First-principles data

formula; symmetry; experiment; functional; result
NiCoO(PO4); C2/c; -; r²SCAN; average volume per atom 10.6 Å3/atom
ReO3-type ScF3; -; -; DD-RSH-CAM; calculated minimum direct energy gap less the fundamental gap with the dielectric-dependent range-separated hybrid DD-RSH-CAM 0.48 eV
CuS2; P2_1, no. 4; CuS2 (Pa-3): volume = 16.17 Å³/atom (diffraction); GGA-PBE; average volume per atom 45.3 Å3/atom
AlTiRh2; Fm-3m, no. 225; -; r²SCAN; "mass per unit volume 8.31 g cm⁻³; E_hull (compound itself excluded from the hull) 18 meV atom⁻¹; cohesive energy (E_coh) 5.85 eV atom⁻¹; D(EF) 0.72 per eV per atom"
AlOs5Zr3; R-3m, no. 166; -; GGA-PBE; magnetization M 0.00 μB per atom
Pt3Co; P6_3/mmc, no. 194; "Pt3Co (L1_2 ordered, Pm-3m): ordered moment = 1.64 μB (for Co, bulk, chemically ordered, polarized neutron scattering); Pt3Co (Pm-3m): saturation magnetisation = 0.377 T"; GGA-PBE; "maximum local magnetic moment 2.04 Bohr magnetons; spontaneous magnetization 0.60 T; Fermi-level spin polarization magnitude 42 %; FM stabilisation energy against the most favourable competing order 50 meV per magnetic atom"
MoWCl6; C2, no. 5; -; r2SCAN+U+rVV10; formation energy -1.20 eV atom⁻¹
K2AgSbS4; I-4; -; r²SCAN; "mass per unit volume 3.18 g cm⁻³; E_hull (compound itself excluded from the hull) 13 meV atom⁻¹; cohesive energy (E_coh) 3.14 eV atom⁻¹"
InFeZnO4; R3m, no. 160; -; r2SCAN+U; formation energy -1.78 eV atom⁻¹
Sn2PtRuTa2; P-4m2, no. 115; -; r²SCAN; magnetization M 0.00 μB per atom
TlTiZr2; P4/mmm, no. 123; -; r²SCAN; magnetization M 0.00 μB per atom
Fe3Mn2Li3O8; P2, no. 3; -; r²SCAN; "mass per unit volume 4.78 g cm⁻³; E_hull (compound itself excluded from the hull) 60 meV atom⁻¹; cohesive energy (E_coh) 4.87 eV atom⁻¹"